DFT results

W4Ir2PtAg [Pmm2, No. 25], -1% biaxial strain parallel to (001) by DFT (r2SCAN) → lattice constant a 2.736 Å, lattice constant b 4.443 Å, lattice constant c 9.924 Å, density 19.58 g/cm³, mean distance to the nearest neighbour 2.734 Å, shortest distance from Ir to its first shell of neighbours 2.732 Å
Ag2CdSiSe2Te2 [Fmm2], +2% biaxial strain in the (001) plane by hybrid DFT (HSE06) → lattice constant a 8.649 Å, lattice constant b 8.922 Å, lattice constant c 12.06 Å, density 5.489 g/cm³, mean distance to the nearest neighbour 2.512 Å, shortest distance from Se to its first shell of neighbours 2.303 Å
C14H8Se2 [P2_1/c, No. 14], +2% biaxial strain parallel to (100) by r²SCAN+D3(BJ) → lattice constant a 11.84 Å, lattice constant b 6.114 Å, lattice constant c 8.330 Å, density 1.948 g/cm³, mean distance to the nearest neighbour 1.226 Å, shortest distance from Se to its first shell of neighbours 1.881 Å; vs experimental value: C14H8Se2 (P21/c): a = 12.037, b = 6.025, c = 8.42 Å (on the paper's own axes)
Pt5Cu [P4/mmm, No. 123] by DFT (r2SCAN) → lattice constant a 2.764 Å, lattice constant c 11.53 Å, density 19.59 g/cm³, mean distance to the nearest neighbour 2.702 Å
TiPtS4 [P2/m], at 1.5 GPa by r²SCAN+D3(BJ) → lattice constant a 5.488 Å, lattice constant b 3.471 Å, lattice constant c 5.794 Å, density 5.586 g/cm³, mean distance to the nearest neighbour 2.397 Å, mean distance from the S site to its 3 nearest neighbours 2.408 Å
Ga2AlB2N5 [R3m, No. 160] by DFT (r2SCAN) → lattice constant a 2.944 Å, lattice constant c 36.09 Å, density 4.745 g/cm³, mean distance to the nearest neighbour 1.698 Å
Ti3TaSn2 [P-3m1, No. 164] by DFT (r2SCAN) → lattice constant a 4.694 Å, lattice constant c 5.713 Å, density 8.562 g/cm³, mean distance to the nearest neighbour 2.785 Å
PbMn4Se2Te3 [I-4m2, No. 119] by DFT (r2SCAN) → lattice constant a 4.445 Å, lattice constant c 32.34 Å, density 5.030 g/cm³, mean distance to the nearest neighbour 2.690 Å
N [C2/c, No. 15] by HSE06+D3 → lattice constant a 6.299 Å, lattice constant b 4.083 Å, lattice constant c 6.932 Å, density 1.101 g/cm³, mean distance to the nearest neighbour 1.102 Å, β of the conventional cell 108.6 °; vs experimental value: N2 (solid): density 1.026 g/cm³ (21 K)
Ca2LaIn9 [I4/mmm, No. 139] by DFT-PBEsol → lattice constant a 6.612 Å, lattice constant c 27.77 Å, density 6.853 g/cm³, mean distance to the nearest neighbour 3.270 Å
SnPbSeTe [Pmmm], at 2 GPa by DFT (r2SCAN) → lattice constant a 6.211 Å, lattice constant b 6.211 Å, lattice constant c 6.215 Å, density 7.377 g/cm³, mean distance to the nearest neighbour 3.105 Å, mean distance from the Pb site to its 6 nearest neighbours 3.106 Å
Fe4Pt6CoNi [P4/mmm], at 8 GPa by DFT-PBEsol → lattice constant a 2.653 Å, lattice constant c 43.77 Å, density 16.30 g/cm³, mean distance to the nearest neighbour 2.610 Å, shortest distance from Ni to its first shell of neighbours 2.599 Å, longest distance from Ni to its first shell of neighbours 2.653 Å
Li2SrNb2O7 [I4/mmm], +1% biaxial strain in the (001) plane by hybrid DFT (HSE06) → lattice constant a 3.976 Å, lattice constant c 17.91 Å, density 4.682 g/cm³, mean distance to the nearest neighbour 2.028 Å, shortest distance from Li to its first shell of neighbours 2.064 Å, longest distance from Li to its first shell of neighbours 2.064 Å; vs experimental value: unstrained Li2SrNb2O7 (I4/mmm): a = 3.958, c = 18.011 Å (diffraction)
BaCa2CuSi2O8 [P-3m1, No. 164] by DFT (r2SCAN) → lattice constant a 5.445 Å, lattice constant c 6.783 Å, density 4.436 g/cm³, mean distance to the nearest neighbour 1.824 Å
MgCd5ZnTe7 [R3m] by DFT (r2SCAN) → lattice constant a 4.581 Å, lattice constant c 78.72 Å, density 5.380 g/cm³, mean distance to the nearest neighbour 2.788 Å, shortest distance from Te to its first shell of neighbours 2.653 Å, longest distance from Te to its first shell of neighbours 2.839 Å
CsKMoOF5 [Imm2, No. 44], -1% biaxial strain parallel to (010) by hybrid DFT (HSE06) → lattice constant a 6.312 Å, lattice constant b 6.362 Å, lattice constant c 9.167 Å, density 3.419 g/cm³, mean distance to the nearest neighbour 2.132 Å, shortest distance from Cs to its first shell of neighbours 3.127 Å
Bi3Te2S2 [C2/m, No. 12] by DFT-PBEsol → lattice constant a 15.44 Å, lattice constant b 4.384 Å, lattice constant c 7.049 Å, density 6.939 g/cm³, mean distance to the nearest neighbour 2.878 Å, β of the conventional cell 108.4 °
SnF4 [C2/c, No. 15], at 2 GPa by HSE06+D3 → lattice constant a 9.689 Å, lattice constant b 4.882 Å, lattice constant c 4.867 Å, density 5.729 g/cm³, mean distance to the nearest neighbour 2.070 Å, shortest distance from Sn to its first shell of neighbours 2.069 Å; vs experimental value: SnF4 (tetragonal, I4/mmm) at ambient pressure: density 4.78 g/cm³ (298 K)
Cr3Sn [Pm-3n] by DFT (r2SCAN) → lattice constant a 4.752 Å, density 8.500 g/cm³, mean distance to the nearest neighbour 2.446 Å
Ca5Ir3S12 [P-62m, No. 189], uniaxial strain ε = -0.8% along [1-100] by DFT (r2SCAN) → lattice constant a 11.20 Å, lattice constant c 3.712 Å, density 4.755 g/cm³, mean distance to the nearest neighbour 2.488 Å, shortest distance from Ca to its first shell of neighbours 2.749 Å, longest distance from Ca to its first shell of neighbours 2.931 Å
NbCoGe [Pnma, No. 62], uniaxial strain ε = +1.5% along [001] by DFT (r2SCAN) → lattice constant a 6.295 Å, lattice constant b 3.702 Å, lattice constant c 7.204 Å, density 8.880 g/cm³, mean distance to the nearest neighbour 2.442 Å, shortest distance from Co to its first shell of neighbours 2.337 Å
Ba3SrAu2O [C2/m, No. 12] by DFT-PBEsol → lattice constant a 7.183 Å, lattice constant b 16.64 Å, lattice constant c 4.904 Å, density 7.041 g/cm³, mean distance to the nearest neighbour 2.832 Å
WSbBi [I4/mmm, No. 139] by r²SCAN+rVV10 → lattice constant a 3.241 Å, lattice constant c 29.33 Å, density 11.09 g/cm³, mean distance to the nearest neighbour 2.877 Å
H6InGaN2F6 [Cm], +2% biaxial strain in the (001) plane by DFT (r2SCAN) → lattice constant a 9.925 Å, lattice constant b 5.807 Å, lattice constant c 5.603 Å, density 3.421 g/cm³, mean distance to the nearest neighbour 1.471 Å, shortest distance from H to its first shell of neighbours 1.021 Å
HfZrTi2Ni4Si4 [Cm], +0.8% uniaxial strain along [100] by DFT (r2SCAN) → lattice constant a 7.102 Å, lattice constant b 7.212 Å, lattice constant c 7.067 Å, density 6.756 g/cm³, mean distance to the nearest neighbour 2.481 Å, shortest distance from Zr to its first shell of neighbours 2.701 Å
SnGe3Pb6 [I-4m2] by DFT (r2SCAN) → lattice constant a 4.596 Å, lattice constant c 33.37 Å, density 7.442 g/cm³, mean distance to the nearest neighbour 2.805 Å, shortest distance from Sn to its first shell of neighbours 2.899 Å, longest distance from Sn to its first shell of neighbours 2.899 Å
Fe2Rh8Zn2SnPb3 [I4/mmm, No. 139], uniaxial strain ε = -0.8% along [001] by DFT-PBEsol → lattice constant a 5.963 Å, lattice constant c 13.72 Å, density 12.30 g/cm³, mean distance to the nearest neighbour 2.699 Å, shortest distance from Pb to its first shell of neighbours 2.726 Å, longest distance from Pb to its first shell of neighbours 2.981 Å
CdSnBi2 [Fm-3m], at 1.5 GPa by DFT (r2SCAN) → lattice constant a 7.644 Å, density 9.651 g/cm³, mean distance to the nearest neighbour 3.310 Å, shortest distance from Bi to its first shell of neighbours 3.310 Å, longest distance from Bi to its first shell of neighbours 3.310 Å, change in volume -2.708 %
Ba2InSbP [P21/m], at 2 GPa by DFT (r2SCAN) → lattice constant a 8.146 Å, lattice constant b 4.525 Å, lattice constant c 9.867 Å, density 5.283 g/cm³, mean distance to the nearest neighbour 2.839 Å, shortest distance from P to its first shell of neighbours 2.500 Å
Sn2Ta2SSe7 [P3m1], +0.8% biaxial strain in the (0001) plane by r²SCAN+D3(BJ) → lattice constant a 3.677 Å, lattice constant c 24.69 Å, density 6.801 g/cm³, mean distance to the nearest neighbour 2.633 Å, shortest distance from Se to its first shell of neighbours 2.629 Å, longest distance from Se to its first shell of neighbours 2.673 Å
P [R-3m, No. 166], uniaxial strain ε = -1.2% along [0001] by HSE06+D3 → lattice constant a 8.423 Å, lattice constant c 11.04 Å, density 1.821 g/cm³, mean distance to the nearest neighbour 2.177 Å, shortest distance from P to its first shell of neighbours 2.177 Å, longest distance from P to its first shell of neighbours 2.178 Å; vs experimental value: unstrained P (cubic P4, I-43m): density 1820 kg/m³ (298 K)
Bi2Te3 [Fdd2] by DFT-PBEsol → lattice constant a 13.39 Å, lattice constant b 14.04 Å, lattice constant c 7.285 Å, density 7.765 g/cm³, mean distance to the nearest neighbour 3.041 Å, shortest distance from Bi to its first shell of neighbours 3.001 Å; vs experimental value: Bi2Te3 (R-3m): density 7.7 g/cm³ (300 K)